formula  space group  system  functional  remark  result  experiment
triclinic C6H18N8O6S2  P-1, no. 2  -  rVV10  -  K_0 24 GPa  -
orthorhombic Al4N2PSb  Amm2, no. 38  -  PET-MAD-S 1.6 (machine-learned potential)  doubtful: it relaxed to a cell whose proportions differ from the given one's by over 8%  softest optical mode frequency at q = 0 (negative if unstable) 92.23 cm-1  -
LaScAl2O6  P-3m1  -  optB88-vdW  -  volume per atom 12.2 Å^3/atom  -
Ag2CuS2  P21/c  -  DFT-PBEsol  -  elastic Debye temperature θ_D 179.9 K  -
tetragonal Co2Ge2W  I4/mmm, no. 139  -  DFT-HSE06  -  K_0 223 GPa  -
hexagonal FeGaU  P-62m, no. 189  +2.4% uniaxial strain along [0001]  DFT-PBEsol  -  volume per atom 15.7 Å^3/atom  -
rhombohedral Cd2S2Te3Zn3  R3m, no. 160  -  DFT-r2SCAN  -  hole eff. mass (directional harmonic avg.) 0.292 m₀  -
orthorhombic CdS3SeZn3  Pmm2, no. 25  -  PET-OMAD-S (machine-learned potential)  -  softest optical mode frequency at q = 0 (negative if unstable) 55.89 cm-1  -
Ru2As3P  Pm  -  vdW-DF3-opt2  -  E_f -0.41 eV per atom  -
cubic CuMnPdPt  F-43m, no. 216  -  DFT-PBEsol  not the ground state  stiffness matrix element C12 178.6 GPa; stiffness matrix element C44 119.6 GPa; largest local spin magnetic moment μ_spin 3.748 μ_B; Poisson's ratio (Hill) 0.373  -
monoclinic CdMgO6Sn4  Pm, no. 6  +1% biaxial strain in the (001) plane  r2SCAN+D3(BJ)  -  distance from magnesium to the furthest atom in its first coordination sphere 2.044 Å; relative change in the (001) interplanar spacing -1.124 %  -
tetragonal CoNb5W4  P4/mmm, no. 123  -  DFT-r2SCAN  not the ground state; doubtful  volume per atom 16.3 Å^3/atom  -
rhombohedral H3LiNa2O3W  R3, no. 146  -  DFT-HSE06  doubtful  hole eff. mass (directional harmonic avg.) 8.176 m₀  -
orthorhombic Ga5MoNiTa  Pmm2, no. 25  -  DFT-PBEsol  -  E_f -0.24 eV per atom  -
MnN  I4/mmm  -  HSE12  -  largest local spin magnetic moment μ_spin 3.651 μ_B  MnN (theta-MnN, tetragonally distorted NaCl type, I4/mmm): ordered moment = 3.3 μB (for Mn, 300 K, neutron powder diffraction)
Ti2W2Cu3  P3m1  -  EAM (force field)  -  K_0 162 GPa  -
orthorhombic AuEu  Cmcm, no. 63  -0.8% biaxial strain in the (001) plane  DFT-PBEsol  -  distance from gold to the furthest atom in its first coordination sphere 3.141 Å; relative change in the (001) interplanar spacing 0.902 %  -
Hf6C3N  C2  -  DFT-PBEsol  -  E_f -1.02 eV per atom  -
monoclinic Nb2PtS4Se2  C2/m, no. 12  +1.2% biaxial strain in the (010) plane  HSE06+D3(BJ)  -  calculated bandgap 0.00 eV  -
orthorhombic GaNNb3  Cmcm, no. 63  +1.6% biaxial strain in the (001) plane  DFT-r2SCAN  -  volume per atom 14.8 Å^3/atom  -
trigonal NbSe6Te2V3  P3m1, no. 156  -  optPBE-vdW  -  electronic density of states near the Fermi level (within about 0.4 eV) 0.550 states/eV per atom; spin polarization near the Fermi level -13.71 %; largest local spin magnetic moment μ_spin 1.016 μ_B  -
B2 CoFe  Pm-3m, no. 221  +0.8% uniaxial strain along [001]  DFT-PBEsol  -  magnetic moment 2.24 μ_B/atom  unstrained CoFe (Pm-3m): saturation moment per atom = 2.5 μB (0 K)
rhombohedral Al4GaN2P3  R3m, no. 160  -  DFT-r2SCAN  -  volume per atom 16.3 Å^3/atom  -
Y2BiO2  I4/mmm  at 7.5 GPa  DFT-HSE06  -  calculated bandgap 0.00 eV  Y2BiO2 (I4/mmm) at ambient pressure: band gap = 0 eV (a metal, no gap)